Calculated properties

r2SCAN+rVV10 predicts that tetragonal LaScGe [I4/mmm] has a magnetic moment of 0.34 Bohr magnetons per atom.
DFT (r2SCAN) gives the (101) orthorhombic CaMgSi surface [Pnma] a surface formation energy of 0.91 J m-2.
DFT (r2SCAN) predicts that NpAsTe [P21/m] has a calculated density of 9.11 g/cm³, an E_compound − E_competing phases of -65 meV per atom, a cohesive energy per atom of 4.34 eV atom⁻¹ and an electronic density of states at the Fermi level N(E_F) of 0.23 per eV per atom.
DFT (PBE) predicts that the (112) orthorhombic CsPt2 surface [Cmmm] (remark: perhaps lowered by a distortion) has a surface formation energy of 0.24 J m-2.
hybrid DFT (HSE06) predicts that orthorhombic NiScThN3 [Imm2] has a calculated band gap of 0.88 eV.
DFT (PBE) gives the (10-11) hexagonal IrB surface [P6_3/mmc] a surface formation energy of 1.84 J m-2.
DFT (PBE) predicts that the (110) cubic Ca2Ir surface [Fm-3m] has a workfunction of 3.09 eV.
r2SCAN+rVV10 predicts that TiNiSb [F-43m] has a ΔH_f of -0.56 eV atom⁻¹.
r2SCAN+rVV10 predicts that monoclinic Ta3O4F7 [C2/m] has a ΔH_f of -3.32 eV atom⁻¹.
r2SCAN+rVV10 gives monoclinic GaSbO4 [P2_1/c] a ΔH_f of -1.87 eV atom⁻¹.
r2SCAN+rVV10 gives the (101) orthorhombic YReB2 surface [Pnma] a workfunction of 2.92 eV.
DFT (PBE) predicts that NaCl-type ZrP has a calculated band gap of 0.00 eV.
the free ion's multiplets gives tetragonal CeNiBC [P4/nmm] a free-ion μ_eff of the f ion at room temperature of 2.6 Bohr magnetons.
DFT (r2SCAN) predicts that hexagonal MgNb2B6 [P6/mmm] has a magnetic moment of 0.00 Bohr magnetons per atom.
DFT (r2SCAN) gives trigonal Lu2PtH2 [P-3m1] a magnetic moment of 0.00 Bohr magnetons per atom.
a calculation of effective masses (r2SCAN on HSE06+D3's structure, without spin-orbit coupling) predicts that rhombohedral Pb3(AsO4)Br3 [R3m] has a lowest hole effective mass in any crystal direction of 1.55 m_e, a hole effective mass in the heaviest direction of 7.51 m_e, a vertical energy spacing from the valence band edge to the next band below of 0.08 eV, a minimum energy separation to the next conduction band for states near the CBM of 0.00 eV and a closest approach in energy of the top valence band to the next lower band around the VBM of 0.00 eV.
DFT (PBE) gives tetragonal SrPd2P2 [I4/mmm] a volume of 17.9 Å³ per atom. As measured, it has a volume of 17.48 Å³/atom (diffraction).
a hybrid's calculation of manganese's light (HSE06 ΔSCF on r2SCAN+U's structure, scaled to measurement) gives trigonal RbInMo2O8 [P-3m1] a Mn⁴⁺ ²E emission energy of 1.72 eV.
HSE06 with charged-cell correction gives 10^19.6 cm⁻³ Al-doped 4H-SiC from growth at 1700 °C and anion share 0.8 an acceptor level measured from the valence-band edge of 0.213 eV.
vdW-DF-cx gives orthorhombic HoSe3 [Cmcm] (remark: 4f moments left out) a magnetic moment of 0.00 Bohr magnetons per atom.
DD-r2SCANH with spin-orbit coupling gives CuReO4 [I-4] a calculated band gap of 2.89 eV.
VASP (PBEsol with hybrid band edges) gives GaSb grown at 400 °C and anion share 1 with Cd and Se doping concentrations of 10^19.6 and 10^18.3 cm⁻³ a log10 of the hole concentration in cm⁻³ of 19.58, a log10 of the compensating charge concentration in cm⁻³ of 16.54, a log10 dopant solubility [cm^-3] of 10.88 and a supersaturation (μ − μ_sat) of 0.0308 eV.
an optimally tuned hybrid gives Be2SiO4 [R-3] a calculated band gap of 9.93 eV. In experiments on it, the band gap is 8.5 eV (single crystal, 300 K, estimate from VUV reflection and luminescence excitation spectra).
DFT (r2SCAN) gives monoclinic Ac3Al3Si3O12N2 [C2] a r2SCAN-calculated ε_inf of 3.49.